Computed values

| Compound | Symmetry | Case | measured | Functional | Calculated minimum direct band gap [eV] |
|---|---|---|---|---|---|
| Ga₂S₅Sb₂Se | C2 | - | - | HSE06 | 2.135 |
| BrCdPSr | R3m | - | - | rev-vdW-DF2 | 1.236 |
| Br₃C₂N | Cmc2₁ | at p = 3 GPa | - | evGW0@r²SCAN | 5.565 |
| PbMg2ZnSe4 | Pm | on the lattice of PbCd2ZnSe4 | - | GW (G₀W₀@r²SCAN) | 2.754 |
| Mg₅S₄SnTe₂ | P3m1 | - | - | CAM-B3LYP | 4.495 |
| Mg7S5Se2 | R-3m | - | - | HSE06 | 3.837 |
| C₄H₇I₂NS₂ | Cc | at p = 2.5 GPa | - | HISS | 3.657 |
| HgSeTeZn | Pmn2₁ | under uniaxial strain of +1% in the [100] direction, other dimensions fixed | - | HSE06 | 0.575 |
| Cl₆MgZn₂ | C2/m | - | - | evGW0@r²SCAN | 7.483 |
| Al₂LiO₆Ta | R3̄ | - | - | BEEF-vdW | 4.381 |
| Se₂W | P6̄m2 | - | Se2W (P63/mmc): smallest direct gap 1.69 eV (0 K, reflectance of the A exciton) | r²SCAN+rVV10 | 1.617 |
| C₅H₅N₃S | P1̄ | - | - | LDA | 1.787 |